First-principles data

## Ba2Fe2O5 in C2
a study of an altermagnet's splitting in HSE06 (with r2SCAN+rVV10's k-mesh correction) results
remark: from a coarse k-mesh
HSE06-calculated average altermagnetic (AM) splitting of opposite-spin bands: 0.068 eV

## orthorhombic calcium cobalt oxide CaCo3O4 in Pnma, No. 62
r2SCAN+U results
volume per atom: 13 Å³ per atom

## K3NaFeCl6 in R-3c
r2SCAN+U+rVV10 results
volume per atom: 25 Å³ per atom
experiment: volume 25.49 Å³/atom (10 K, diffraction)

## tetragonal calcium iron oxide Ca3Fe2O6 in I4/mmm, No. 139
DFT (r2SCAN) results
heat of formation: -2.5 eV per atom

## Li2MnS3 in C2/m
DFT-PBE results
heat of formation: -1.0 eV per atom

## LaReN3 in Pm-3m
DFT-PBE results
volume per atom: 12 Å³ per atom

## LiAl(PO4)F in P-1
DFT (r2SCAN) results
theoretical density: 3.11 g/cm^3
energy relative to competing phases: -27 meV/atom
cohesive energy of the solid: 5.56 eV per atom
experiment: density 3 g/cm³ (amblygonite)

## Rh2CrGe in Fm-3m
DFT-PBE results
heat of formation: -0.3 eV per atom

## (CO2)(C3N3Cl3) in Imm2
r2SCAN+D4 results
theoretical density: 1.79 g/cm^3
energy relative to competing phases: 103 meV/atom

## triclinic sodium beryllium oxide Na6Be2O5 in P-1, No. 2
DFT-PBE results
theoretical band gap: 2.0 eV

## akimotoite (MgSiO3) in R-3, No. 148
hybrid DFT (HSE06) results
heat of formation: -2.8 eV per atom
experiment: formation enthalpy -1509 kJ/mol (akimotoite, 298 K)

## hexagonal Tc3Co3BP2 in P-62m, No. 189
DFT-PBE results
net magnetic moment μ: 0.0 Bohr magnetons per atom